According to LDA, CaSn2Te3 (space group Immm) has an atomic volume of 30 Å³ per atom. At the rev-vdW-DF2 level, NbS (space group P-6m2) (+1% (10-10) biaxial strain) shows an atomic volume of 16 Å³ per atom. When unstrained NbS (P-6m2) is measured, the volume is 15.55 Å³/atom (diffraction). According to SCAN+rVV10, SrCaPt₂Ga (space group Imm2) has an atomic volume of 22 Å³ per atom. According to r2SCAN+SOC, Li2AuSi (space group F-43m) has an atomic volume of 14 Å³ per atom. According to HSE06+D3(BJ), Ti₃S₃SeTe₂ (space group P31m) has an atomic volume of 21 Å³ per atom. According to PET-MAD-S 1.6 (machine-learned potential), low cristobalite (SiO₂) (-1% (110) biaxial strain) has an atomic volume of 14 Å³ per atom. When unstrained SiO2 (P41212) is measured, the volume is 14.27 Å³/atom (296 K, diffraction). According to PET-OMAD-S (machine-learned potential), Rb2TeO3 (space group P321) (+1.5% biaxial strain in the (0001) plane) has an atomic volume of 24 Å³ per atom. Experimentally, unstrained Rb2TeO3 (C2/m) has a volume of 22.73 Å³/atom (diffraction). At the HSEsol level, Ti2MoGe2Si4 (space group C222) shows an atomic volume of 14 Å³ per atom. According to r2SCAN, MgHfSiO₅ (space group Cc) (under 4 GPa) has an atomic volume of 12 Å³ per atom. At the HSE06 level, CuS (space group P63mc) (+2.4% biaxial strain in the (0001) plane) shows an atomic volume of 18 Å³ per atom. As measured, unstrained CuS (P63/mmc) has a volume of 16.82 Å³/atom (55 K, diffraction). At the r2SCAN level, Pb₂Fe₂OS₂F₂ (space group I4/mmm) (-2% (001) biaxial strain) shows an atomic volume of 16 Å³ per atom. At the LDA level, Ga₄N₂PAs (space group P-42m) shows an atomic volume of 16 Å³ per atom. At the SevenNet-0 (machine-learned potential) level, MnSi₂ (space group P6₄22) shows an atomic volume of 12 Å³ per atom. According to r2SCAN, RbLi₂BiBr₅Cl (space group P1) has an atomic volume of 34 Å³ per atom. According to HSE06, MgFe₂O₃ (space group C2/m) (remark: not the ground state; doubtful) has an atomic volume of 10 Å³ per atom. At the MEAM (force field) level, Pt2Cu3 (space group R-3m) (-2.4% biaxial strain in the (0001) plane) shows an atomic volume of 13 Å³ per atom. At the LDA level, CsYCdBr₆ (space group P312) shows an atomic volume of 37 Å³ per atom. At the LDA level, InGaS2 (space group R3m) shows an atomic volume of 23 Å³ per atom. At the OFR2 level, CoCuAl2 (space group P4/mmm) shows an atomic volume of 12 Å³ per atom. According to r2SCAN+rVV10, VTe2 (space group P-6m2) has an atomic volume of 27 Å³ per atom. When VTe2 (C2/m) is measured, the volume is 24.47 Å³/atom (diffraction). According to r2SCAN+rVV10, HfTaCSb (space group P6₃mc) has an atomic volume of 16 Å³ per atom. At the WC level, MgZnCdSe2Te (space group Cm) shows an atomic volume of 28 Å³ per atom. At the HSE06+D3(BJ) level, I₈BrCl₃ (space group P1) (-2.25% (100) biaxial strain) shows an atomic volume of 37 Å³ per atom. According to r2SCAN+rVV10, SbAlSe₃ (space group R3m) has an atomic volume of 24 Å³ per atom.